Na3Fe2Se4 (Pnma): calculated and measured properties

### Volume
| source | value | notes |
|---|---|---|
| DFT (r2SCAN) | 23.53 Å³/atom | calculated |
| lab | 23.45 Å³/atom | diffraction |